[LDA] Ni2Si (dinickel silicide) (space group #225): heat of formation = -0.45 eV atom⁻¹ [experiment: Ni2Si (Pnma): formation enthalpy -141 kJ/mol (thermochemical value of Oelsen and Samson-Himmelstjerna)]
[TPSS] W-Ta-Mo-Ru compound WTaMoRu (space group #99): calculated E_gap = 0.00 eV
[optB86b-vdW] niobium titanium tin sulfide Nb2TiSnS8 (space group #2) (remark: doubtful: it includes the strain energy of another functional's geometry): heat of formation = -1.04 eV atom⁻¹
[HSE06] Nb2Ta2CN (space group #156) (remark: without LO-TO splitting): top zone-centre optical mode = 661 1/cm
[r²SCAN] Zn-Zr-Ir-Ni compound ZnZrIrNi (space group #216), in the MgZrIrNi lattice (remark: doubtful): magnetic moment = 0.11 μB/atom
[DD-r²SCANH] strontium titanium tin oxide Sr2TiSnO6 (space group #12): calculated Eg^dir = 5.659 eV
[GW (G₀W₀@r²SCAN)] Mg4SeTe3 (space group #160), -1.6% isotropic strain within the (0001) plane: calculated Eg^dir = 3.455 eV
[HSE03] alpha-molybdenum(IV) telluride, at a pressure of 1 GPa: calculated Eg^dir = 1.290 eV [experiment: MoTe2 (P63/mmc) at ambient pressure: smallest direct gap 1.03 eV (room-temperature photoluminescence)]
[PBEsol] MgSc2HfN4 (space group P2/m), +2% uniaxial strain along [100]: DOS near EF (about ±0.2 eV) = 0.042 states/eV per atom, strain energy = 5.136 meV/atom, σ_uniaxial (tensile > 0) = 7.347 GPa
[r²SCAN] Al6PAs5 (space group #21): lowest q = 0 optical phonon frequency ν_opt (minus sign if imaginary) = 100.5 1/cm, mean κ_lat (T = 300 K) = 53.84 W m-1 K-1, average lattice thermal conductivity of the isotopically pure crystal at 300 K = 53.84 W m-1 K-1
[PBEsol] barium magnesium oxide Ba3MgO4 (space group #167): low-frequency dielectric constant = 36.4
[r²SCANh] BeS (space group P4/nmm): calculated Eg^dir = 4.341 eV